First-principles data

[DFT-LDA] SnSTe in P3m1: average DOS within approximately ±0.4 eV of the Fermi level = 0.350 states/eV per atom
[r2SCAN+D4] ordered AgAl0.5Ga0.5S2 in No. 82, neutral antisite aluminum on the gallium sublattice, 32-atom cell, from the pure elements (remark: doubtful: it includes the strain energy of another functional's geometry): E_form = -1.1 eV
[HSE] AlBAs2 in No. 160, (11-20)-oriented surface, 9.3 Å film: calculated Eg = 1.1 eV
[GFN1-xTB (tight binding)] Ge13Si in R3m: elastic modulus C33 = 124.0 GPa, elastic modulus C44 = 31.45 GPa, Poisson's ratio (Hill) = 0.289, calculated Vickers hardness (empirical relation) = 5.170 GPa
[HSEsol] AuPS4 in No. 82, (100)-oriented surface, 13.1 Å film: calculated Eg = 1.2 eV
[LAK] rhombohedral GaLaO3 in R-3c (remark: doubtful: it includes the strain energy of another functional's geometry): formation enthalpy = -3.0 eV/atom
[r²SCAN] Ag5SnPbO6 in P312: cell parameter a = 5.853 Å, cell parameter along the c axis = 6.437 Å
[PET-OMAD-S (machine-learned potential)] ordered Ta0.5Nb0.5C in No. 187, neutral niobium vacancy defect, 36-atom cell, from the pure elements: E_form = 4.9 eV
[HSE] ordered In0.25Al0.75N in No. 156, neutral nitrogen vacancy defect (site 1 of 4), 32-atom cell: calculated HOMO-LUMO gap = 0.143 eV, maximum site-projected spin moment = 0.052 μB
[optB88-vdW] ordered W0.5Mo0.5SSe in No. 156, phosphorus substituting for sulfur (next to 3 Mo), under -1.5% of biaxial strain in the (0001) plane, 1 in 8: calculated largest eigenvalue gap in the neighborhood of the Fermi level = 0.476 eV, calculated HOMO-LUMO gap = 0.000 eV [experimental value: W0.5Mo0.5SSe (alloy, P63/mmc): optical gap = 1.74 eV (nanostructure, UV-Vis absorbance)]
[PBEsol+D3(BJ)] zinc-blende GaN in No. 216, (110)-oriented surface, 9.6 Å film (remark: doubtful: it includes the strain energy of another functional's geometry): surface energy σ = 2.5 J m⁻²
[HSE03] Al4InGaSe6, sheet (remark: doubtful): VBM depth below vacuum = 6.3 eV
[DFT-LDA] Zn5S2Te3 in R3m (remark: doubtful: the gap is so narrow that the bands may be inverted): me* = 0.08 m_0
[GGA-PBE] FeCoPtNi in Pmmm: average DOS within approximately ±0.4 eV of the Fermi level = 0.769 states/eV per atom, spin polarization ratio near the Fermi energy = -44.60 %, maximum site-projected spin moment = 2.923 μB
[GGA-PBE] ordered Mg0.25Cd0.25Zn0.5O in No. 8, (010)-oriented surface, 6.8 Å film: calculated Eg = 1.4 eV
[PET-OMAD-S (machine-learned potential)] ordered Ba0.75Sr0.25 in No. 225: elastic Debye temperature θD = 103.5 K
[PBE+D3] Sn3GeO8 in Immm, neutral H interstitial, 24-atom cell, from the pure elements (remark: doubtful: it includes the strain energy of another functional's geometry): E_form = 0.3 eV
[PBE+D3(BJ)] TaSSe in No. 156, iodine substituting for selenium (site 4 of 4), 1 in 12: substitution energy E_sub = 0.1 eV
[HSE] ordered Mg0.5Zn0.5O in No. 123 (remark: doubtful: it includes the strain energy of another functional's geometry): ZnO–MgO mixing energy (Fm-3m endmembers as reference) = -4.284 meV atom⁻¹
[GGA-PBEsol] NbTiN2 in P4/mmm: cell volume per atom = 10 A^3/atom
[r²SCAN] SnMn3 in No. 194, (0001)-oriented surface, 6.4 Å film: net magnetization = 2.5 Bohr magnetons per atom
[SCAN] In4AlAsP4 in Cm, neutral Al-on-In antisite (site 3 of 4), 30-atom cell: calculated largest eigenvalue gap in the neighborhood of the Fermi level = 0.890 eV, calculated HOMO-LUMO gap = 0.890 eV
[GGA-PBE] In2Al2P3As in R3m, Cd substituting for Al (next to 3 As and 1 P), 1 in 8: cell parameter a = 4.095 Å, cell parameter along the c axis = 40.43 Å, average distance from the dopant site to its 4 nearest neighbors = 2.601 Å, relative change in mean atomic volume = 1.199 %
[r²SCAN] FeSbO4 in No. 65, neutral iron vacancy defect, 24-atom cell: net μ_spin per cell = 3.926 μB, maximum site-projected spin moment = 2.669 μB
[GGA-PBE] Mo2ZrS6 in No. 8, sheet, 1 layer: average DOS within approximately ±0.2 eV of the Fermi level = 0.563 states/eV per atom
[WC] rock-salt ZrN in No. 225, neutral zirconium vacancy defect, 32-atom cell, Zr-rich (remark: doubtful: it includes the strain energy of another functional's geometry): E_form = 3.7 eV
[GGA-PBEsol] α-Al, (001)-oriented surface, 10.0 Å film: surface energy σ = 1.1 J m⁻² [experimental value: Al (Fm-3m): mean surface energy = 0.98 J/m²]
[GGA-PBE] β-Ni4Mo, (110)-oriented surface, 12.2 Å film: average DOS within approximately ±0.2 eV of the Fermi level = 1.192 states/eV per atom
[GGA-PBE] Sn2Cu3Mn3 in No. 38: net magnetization = 1.0 Bohr magnetons per atom
[GGA-PBEsol] TaNO in No. 12: cell parameter a = 13.05 Å, b-axis length = 3.866 Å, cell parameter along the c axis = 6.698 Å, density = 8.697 g/cc, mean nearest-neighbour distance = 1.947 Å, conventional unit cell angle β = 107.6 deg [experimental value: a = 12.931, b = 3.874, c = 6.698 Å (powder X-ray diffraction, on the paper's own axes)]
[r²SCAN] C40 NbSi2 in No. 181, (0001)-oriented surface, 6.6 Å film: workfunction = 4.1 eV [experimental value: NbSi2 (P6222): work function = 4.18 eV (298 K)]
[MS2] hexagonal close-packed Ir, neutral iridium self-interstitial, 36-atom cell, from the pure elements (remark: doubtful: it includes the strain energy of another functional's geometry): E_form = 9.9 eV